Computed values

In the lab, ZnSeO3 (Pbca) shows a volume of 13.40 Å³/atom (diffraction). LDA gives ZnSeO3 [Pbca, no. 61] a volume per atom of 13 Å³ per atom.